- Ti3Au (I4/mmm): EAM (force field) (remark: doubtful: it relaxed to a cell whose proportions differ from the given one's by over 8%) cell volume per atom 18.1 Å3/atom [experiment: Ti3Au (Pm-3m): volume = 17.83 Å³/atom (diffraction)]
- ordered InP0.5As0.5 (P3m1, No. 156), (0001) biaxial strain, ε = +1.2%: GFN1-xTB (tight binding) cell volume per atom 27.7 Å3/atom
- Mg6SeSTe4 (C2/m, No. 12): PET-OMAD-S (machine-learned potential) cell volume per atom 23.3 Å3/atom
- GaBP2 (P3m1, No. 156): PBEsol cell volume per atom 15.6 Å3/atom
- Sc2RuPd (P4/mmm, No. 123): PBEsol cell volume per atom 16.5 Å3/atom
- Cd3Sn (Pm-3m): PBEsol cell volume per atom 22.7 Å3/atom
- NiBi2 (C2/m, No. 12), at p = 0.5 GPa: WC cell volume per atom 23.1 Å3/atom
- Ba3Be3AsP2H3 (R3, No. 146): BLYP cell volume per atom 18.9 Å3/atom
- ordered Mo0.5W0.5 (Amm2, No. 38): r2SCAN cell volume per atom 15.8 Å3/atom
- Cd2Mg2SSe3 (P3m1, No. 156): LDA cell volume per atom 25.3 Å3/atom
- Ga6P3AsSb2 (P3m1, No. 156): r2SCAN cell volume per atom 23.4 Å3/atom
- NaSrGaF6 (P312, No. 149): MS-PBEl cell volume per atom 15.3 Å3/atom
- diphosphorus trisulfide (P2S3) (P2_1/c, No. 14): r2SCAN+D3(BJ) cell volume per atom 22.6 Å3/atom
- La4CuIn3 (Pmm2, No. 25), +1% uniaxial deformation along [010]: PET-OMat-S (machine-learned potential) cell volume per atom 31.1 Å3/atom
- Rh2PtCoAl4 (R-3m): PET-OMat-S (machine-learned potential) cell volume per atom 13.4 Å3/atom
- RbTaSI3Cl (P1): PBEsol cell volume per atom 35.5 Å3/atom
- calcium nickel nitride (CaNiN) (P4_2/mmc, No. 131): HSE12s cell volume per atom 14.5 Å3/atom [experiment: volume = 14.98 Å³/atom (diffraction)]
- ordered In0.5Al0.5N (P3m1, No. 156): LDA cell volume per atom 12.5 Å3/atom
- BaBi2Te4 (R-3m, No. 166): vdW-DF3-opt1 cell volume per atom 36.3 Å3/atom
- Ag2ScInS4 (I-4, No. 82): r2SCAN+rVV10 cell volume per atom 24.0 Å3/atom
- FeCo2PdN (P4/mmm, No. 123): rVV10 cell volume per atom 11.4 Å3/atom
- NH4Br (Imm2): PET-MAD-S 1.6 (machine-learned potential) cell volume per atom 13.7 Å3/atom [experiment: NH4Br (P-43m): volume = 10.67 Å³/atom (diffraction)]
- strontium peroxide (SrO2) (Immm, No. 71), at p = 7.5 GPa: optB88-vdW cell volume per atom 14.3 Å3/atom [experiment: SrO2 (I4/mmm) at ambient pressure: volume = 13.76 Å³/atom (diffraction)]
- Ga6PAs4Sb (P3m1, No. 156): r2SCAN cell volume per atom 23.3 Å3/atom